DFT results

r²SCAN gives Ti2W2AlC3 (space group P3m1) (+1.5% biaxial strain in the (0001) plane) a strain normal to the (0001) plane of -1.003 %.
r²SCAN gives orthorhombic CrNbO4 (space group Cmmm, orthorhombic) (+2.25% uniaxial strain along [010]) (remark: doubtful: so small a gap may close between the k-points) a computed band gap of 0.0 eV. Experiment gives unstrained CrNbO4 (alloy, P42/mnm) a band gap of 2.39 eV (UV-vis diffuse reflectance).
GGA-PBE gives monoclinic ordered Ga0.75Al0.25As (space group Pm, monoclinic) (+1.5% shear strain between [001] and [100]) a mean electron effective mass of 0.04 electron masses.
MS2 predicts that In3P2Sb (space group P3m1) (remark: doubtful: it includes the strain energy of another functional's geometry) has a formation energy of -0.1 eV per atom.
GGA-PBEsol gives orthorhombic FeNbO4 (space group Cmcm, orthorhombic) (remark: doubtful) a formation energy of -2.0 eV per atom.
BLYP gives trigonal AuCo2In2Ni (space group P3m1, trigonal) a net magnetic moment of 0.3 μB per atom.
r²SCAN predicts that trigonal C3Si2Ti (space group P3m1, trigonal) has a density of states within about 0.2 eV of the Fermi level of 0.353 states/eV per atom.
GGA-PBEsol predicts that monoclinic ordered Ge0.5Si0.5O2 (space group Cc, monoclinic) (+1% biaxial strain in the (100) plane) has a computed smallest direct gap of 4.374 eV.
GGA-PBEsol predicts that rhombohedral PbSeTeZn (space group R3m, rhombohedral) (remark: without LO-TO splitting) has a highest zone-center phonon frequency of 192 cm⁻¹.
PET-OMat-S (machine-learned potential) gives Eu2CrMnSb4 (space group Imm2) a lowest optical phonon at the zone centre (negative if imaginary) of 23.94 cm⁻¹.
CHGNet 0.3.0 (machine-learned potential) predicts that Nb7Ni6 mu phase (+2% biaxial strain in the (0001) plane) has a volume of 15 Å³ per atom.
MACE-MPA-0+D3(BJ) (machine-learned potential) predicts that stishovite (O2Si) (at 8 GPa) has a bulk modulus of 332 GPa. As measured, O2Si (stishovite, P42/mnm) at ambient pressure has a bulk modulus of 288 GPa (isothermal, static compression).
GGA-PBE predicts that HfTaSi (space group Pnma) (remark: doubtful: it includes the strain energy of another functional's geometry) has a formation energy of -0.7 eV per atom.
GGA-PBEsol predicts that cubic C3Cr4N (space group Pm-3m, cubic) (remark: not the ground state) has a bulk modulus of 286 GPa.
GGA-PBEsol predicts that tetragonal Co2Fe5Ni2Pd (space group P4/mmm, tetragonal) has a formation energy of 0.1 eV per atom.
GGA-PBEsol predicts that a sheet of MoS2 (+3% uniaxial strain along a shortest lattice vector, other dimensions held) (remark: doubtful: the k-points may have missed a band edge, or a crossing of bands) has an electron affinity of 4.4 eV.
GGA-PBE predicts that rhombohedral BP (space group R-3m, rhombohedral) has a computed band gap of 0.8 eV. Experiment gives BP (adamantine, F-43m) a band gap of 2.0 eV (300 K).
PET-OMat-S (machine-learned potential) gives VS2 (space group P42/mnm) a volume of 18 Å³ per atom.
PBEsol+D3 gives rhombohedral Sb2Te3 (space group R-3m, rhombohedral) (at 6 GPa) a computed band gap of 0.0 eV. In experiments on Sb2Te3 (R-3m) at ambient pressure, the band gap is 0.3 eV (300 K).
DFT-LDA gives monoclinic C3Nb4Ta2 (space group C2/m, monoclinic) (C2/m order with 50% unlike pairs) a density of states within about 0.2 eV of the Fermi level of 0.387 states/eV per atom.
GGA-PBEsol gives trigonal As6BGa5 (space group P3m1, trigonal) (-3% biaxial strain in the (10-10) plane) (remark: doubtful) an energy relative to the unstrained cell of 19.69 meV/atom.
PBE+U gives NaVF4 (space group P21/c) a formation energy of -3.2 eV per atom.
GGA-PBEsol predicts that monoclinic Ag2CuSn (space group P2_1/m, monoclinic) (+1% uniaxial strain along [001], other dimensions held) has a computed band gap of 0.0 eV.
GGA-PBEsol gives Li2MnO2F (space group Cc) (-2% biaxial strain in the (001) plane) (remark: doubtful: the gap is so narrow that the bands may be inverted) a hole mass (harmonic mean over directions) of 1.758 m_e.